- realgar (As₄S₄): r2SCAN+rVV10 bulk modulus K 14 GPa [experimental value: bulk modulus = 10.5 GPa (single crystal, hydrostatic single-crystal X-ray diffraction to 5.4 GPa)]
- InSe in P3̄m1, hydrogen interstitial: the study of a defect (r2SCAN+rVV10, against HSE06's band edges) E_form (mid-gap Fermi level, growth conditions favoring the defect) 1.74 eV
- Zr₃In₂N₂ in R3̄m: r2SCAN meta-GGA Wulff-shape surface energy Σγ_hkl A_hkl/ΣA_hkl 0.75 J/m2, equilibrium crystal shape (ECS) flatness 2.01, Wulff shape elongation 1, Wadell sphericity of the Wulff polyhedron 0.79, formation energy of a 5-nanometer particle -1.067 eV/atom
- BiTh2O2 in I4/mmm: r2SCAN meta-GGA formation enthalpy -2.83 eV/atom